PET-MAD-S 1.6 (machine-learned potential) gives an atomically thin sheet of Mo2ReS3Se3 (-1.5% biaxial strain in its plane) an energy relative to the unstrained cell of 6.321 meV/atom and a mean in-plane stress, positive in tension of -2.168 N/m.
DFT-PBE gives Zn4S3Te in Cm, no. 8 (at 6 GPa) a longest distance from S to its first shell of neighbours of 2.359 Å and a change in volume of -8.037 %.
mBJ gives CsNaSeO4 in P-3m1 a calculated band gap of 6.3 eV.
SCAN gives Ta2VMn in P2/m, no. 10 (-1% biaxial strain in the (001) plane) a density of states within about 0.2 eV of the Fermi level of 0.935 states/eV per atom and a mean Fermi velocity of 3.878 10⁵ m/s.
DFT-PBE gives Nb2CrFe in P4/mmm, no. 123 a density of states within about 0.2 eV of the Fermi level of 0.765 states/eV per atom, a mean Fermi velocity of 2.982 10⁵ m/s, a spin polarisation near the Fermi level of 10.17 % and a largest spin moment on one atom of 0.892 μB.
PET-OMAD-S (machine-learned potential) predicts that GaAl3N4 in Pm, no. 6 has a volume of 11 Å³/atom.
revTPSS predicts that L12 Fe3Ni has a magnetic moment of 1.8 μB/atom.
DFT-PBEsol predicts that MnRuPtGa in F-43m, no. 216 has a magnetic moment of 1.0 μB/atom.
DFT-PBEsol predicts that rock-salt LaP (-2.4% biaxial strain in the (001) plane) (remark: without LO-TO splitting) has a highest zone-center phonon of 209 cm-1.
DFT (LDA) predicts that Mo2S2SeTe in P3m1, no. 156 (-3% biaxial strain in the (0001) plane) has an energy relative to the unstrained cell of 29.08 meV/atom and a mean in-plane stress, positive in tension of -8.565 GPa.
DFT-PBEsol predicts that K2HF in P4/mmm, no. 123 (+3% biaxial strain in the (110) plane, other dimensions held) has a mean distance to the nearest neighbour of 2.711 Å, a shortest distance from H to its first shell of neighbours of 2.711 Å and a longest distance from H to its first shell of neighbours of 2.792 Å.
EAM (force field) gives Ni2PtPd in C2/m, no. 12 (-1% biaxial strain in the (001) plane) a volume of 13 Å³/atom.
DFT-PBEsol predicts that MgAlCH in P4/mmm, no. 123 (+1.5% uniaxial strain along [110]) has a mean transverse strain of -0.447 %.
DFT-PBE predicts that SrPbRu2O6 in Imm2 has a formation energy of -1.4 eV/atom.
SevenNet-l3i5 (machine-learned potential) gives TiZrO4 in Cmmm, no. 65 a formation energy of -3.1 eV/atom. In the lab, TiZrO4 (alloy, Pbcn) shows a formation enthalpy of -2024 kJ/mol (298.15 K, oxide-melt solution calorimetry).
SevenNet-0 (machine-learned potential) predicts that SiZr3O8 in R-3m, no. 166 has a formation energy of -2.9 eV/atom.
PET-OMat-S (machine-learned potential) predicts that Ti2Nb3VN6 in Cm, no. 8 has a formation energy of -1.2 eV/atom.
HSE06@PBE predicts that an atomically thin sheet of ZrSeS has an ionization potential of 6.5 eV.
SCAN predicts that AlBN2 in P-6m2, no. 187 (remark: doubtful: it includes the strain energy of another functional's geometry) has a formation energy of -0.5 eV/atom.
DFT-PBEsol predicts that FeTaO2Se2 in P2/m, no. 10 (-1.5% uniaxial strain along [001]) has a density of states within about 0.4 eV of the Fermi level of 0.523 states/eV per atom, a largest spin moment on one atom of 3.071 μB, an energy relative to the unstrained cell of 1.068 meV/atom and a uniaxial stress, positive in tension of -1.365 GPa.
DFT-PBEsol gives SnGeSi2O8 in P1, no. 1 (+1.2% biaxial strain in the (001) plane) a longest distance from O to its first shell of neighbours of 1.962 Å and a strain normal to the (001) plane of -0.227 %.
DFT-r2SCAN gives In2Ga3AlAs6 in P1, no. 1 (-1.2% biaxial strain in the (001) plane) a hole mass (harmonic mean over directions) of 0.148 m_e, an energy relative to the unstrained cell of 3.731 meV/atom and a mean in-plane stress, positive in tension of -1.977 GPa.
DFT-r2SCAN gives Ti3MoCN in Imm2, no. 44 (-1.5% uniaxial strain along [010]) a longest distance from N to its first shell of neighbours of 2.098 Å and a mean transverse strain of 0.321 %.
WC predicts that SrMn4O8 in R-3m, no. 166 has a magnetic moment of 0.8 μB/atom.
mBJ predicts that CaH2GeO4 in I-42d, no. 122 has an electron effective mass of 0.57 m_e.
DFT-r2SCAN predicts that Pt5TlPb in P4/mmm, no. 123 has a density of states within about 0.2 eV of the Fermi level of 0.415 states/eV per atom.
rev-vdW-DF2 predicts that Ge2SbAlTe5 in P3m1, no. 156 (at 1.5 GPa) has a volume of 27 Å³/atom.
DFT-PBEsol gives Pd2Si in P6_3/mmc, no. 194 (at 3 GPa) a density of states within about 0.2 eV of the Fermi level of 0.449 states/eV per atom.
PBE+D3 gives PbHgS2 in R3m, no. 160 (remark: without LO-TO splitting) a highest zone-center phonon of 236 cm-1.
DFT-HSE06 predicts that zuktamrurite (FeP2) (+3% biaxial strain in the (001) plane) has a calculated smallest direct gap of 1.852 eV.
EAM (force field) gives CuCoPtNi in Pmmm, no. 47 (+1.5% biaxial strain in the (100) plane, other dimensions held) an energy relative to the unstrained cell of 6.245 meV/atom and a mean in-plane stress, positive in tension of 5.461 GPa.
DFT-PBE predicts that Ag3Sn in Pm-3m has a volume of 19 Å³/atom. When Ag3Sn (Pmmn) is measured, the volume is 18.49 Å³/atom (diffraction).